Calculated properties

Crystal & Symmetry & System & Method & Result & expt. \\
\hline
W2S3Se & - & sheet, +3% uniaxial strain along a shortest lattice vector, other dimensions held & GFN1-xTB (tight binding) & mean electron effective mass 0.39 electron masses & - \\
AsCa3Cl3 & Pm-3m, no. 221 & - & r2SCAN & bulk modulus 42 GPa & - \\
magnesium metagermanate & R32, no. 155 & - & PBE0@PBE & calculated band gap 5.54 eV & MgGeO3 (Pbca): optical gap = 5.68 eV (polycrystal, 295 K, diffuse reflectance) \\
CO4Ti & F-43m, no. 216 & - & MACE-MPA-0 (machine-learned potential) & lowest optical phonon at the zone centre (negative if imaginary) -107.5 cm⁻¹ & - \\
PbCaZrHfO6 & F-43m & - & PBEsol & volume 13.8 Å³ per atom & - \\
cesium hexabromoselenate & Fm-3m, no. 225 & +0.5% equibiaxial strain in (001) & PBE & volume 35.4 Å³ per atom & - \\
Cl6Cs2GaLi & Fm-3m, no. 225 & - & PBEsol & bulk modulus 26 GPa & - \\
ordered In0.5Al0.5N & P4/mmm, no. 123 & - & PET-OMat-S (machine-learned potential) & elastic constant C44 165.3 GPa & - \\